First-principles data

3C-gallium phosphide by PBE+D3(BJ) => calculated direct gap E_g,dir 1.851 eV [lab value: smallest direct gap 2.74 eV (gap at the Γ point)]
tetragonal NaLaSn₂O₆ [I4̄2m, No. 121], -2% (110) biaxial strain by PBEsol => strain along the (110) plane normal 1.548 %
cubic zirconia by LDA => calculated E_gap 3.2 eV [lab value: band gap 5.8 eV (cubic fluorite, indirect)]
rhombohedral Si₅Ge₃Sn₂ [R3m, No. 160], -2.4% [0001] uniaxial strain by r2SCAN => electronic DOS in a window of about ±0.2 eV centered on the Fermi energy 0.025 states/eV per atom, strain-induced change in total energy 6.707 meV atom⁻¹, applied uniaxial stress (σ > 0 for tension) -3.696 GPa
cubic BaSrIn₆ [Fm3̄m, No. 225], in the unit cell of BaSrPb₆ by r2SCAN => mean nearest-neighbour distance 3.576 angstrom, average nearest-neighbor distance at the 12-coordinate In site 3.576 angstrom
rhombohedral In₅Ga₂PAs₆ [R3m, No. 160], (0001) biaxial strain, ε_∥ = +1.5%, ε_⊥ = 0 by GFN1-xTB (tight binding) => strain-induced change in total energy 4.407 meV atom⁻¹, average in-plane stress (tensile positive) 1.742 GPa
rhombohedral InGaMgO₄ [R3m, No. 160] by MACE-MPA-0 (machine-learned potential) => formation energy per atom -2.2 eV atom⁻¹
Cd2MgS2Se [Imm2] by PBE (remark: doubtful: the cell isn't fully relaxed) => V/N 27 Å3/atom
2H-CuAlO2 [P63/mmc], -1.5% uniaxial strain along [0001] by HSE06 => calculated E_gap 3.7 eV
monoclinic MgSn₅O₆ [Pm, No. 6], P = 2.5 GPa by r2SCAN+D3(BJ) => lattice parameter a 5.642 angstrom, lattice parameter b 3.159 angstrom, c 11.59 angstrom, volumetric mass density 5.847 g/cc, mean nearest-neighbour distance 2.064 angstrom, shortest Mg–neighbor distance in the first coordination shell 1.932 angstrom
orthorhombic InGaN₂ [Pmc2₁, No. 26] by PBE => calculated direct gap E_g,dir 0.400 eV [lab value: In0.5Ga0.5N (alloy, wurtzite, P63mc): band gap 1.75 eV (film, 295 K, optical absorption)]
rhombohedral ZrRuN₂ [R3̄m, No. 166] by PBEsol => lattice parameter a 3.288 angstrom, c 13.27 angstrom, volumetric mass density 8.834 g/cc, mean nearest-neighbour distance 2.174 angstrom, shortest Ru–neighbor distance in the first coordination shell 2.149 angstrom, maximum first-shell Ru–neighbour separation r_max 2.149 angstrom
rock-salt InN [Fm-3m], at 3 GPa by PET-OMat-S (machine-learned potential) => isotropic shear modulus μ (Hill approximation) 95.52 GPa, VRH Young's modulus 240.8 GPa, relative enthalpy (H − H_wurtzite) 162.7 meV atom⁻¹
orthorhombic TiTaW₆ [Pmmm, No. 47], -0.8% (001) biaxial strain by SCAN => electronic DOS in a window of about ±0.2 eV centered on the Fermi energy 0.487 states/eV per atom
tetragonal Ba₂Sn₂O₅Te [I422, No. 97], P = 2 GPa by optB88-vdW => calculated E_gap 0.0 eV
monoclinic SnSi₅C₄Ge₂ [Cm, No. 8], +0.75% (010) biaxial strain by r2SCAN => electronic DOS in a window of about ±0.4 eV centered on the Fermi energy 0.083 states/eV per atom, strain-induced change in total energy 1.676 meV atom⁻¹, average in-plane stress (tensile positive) 2.424 GPa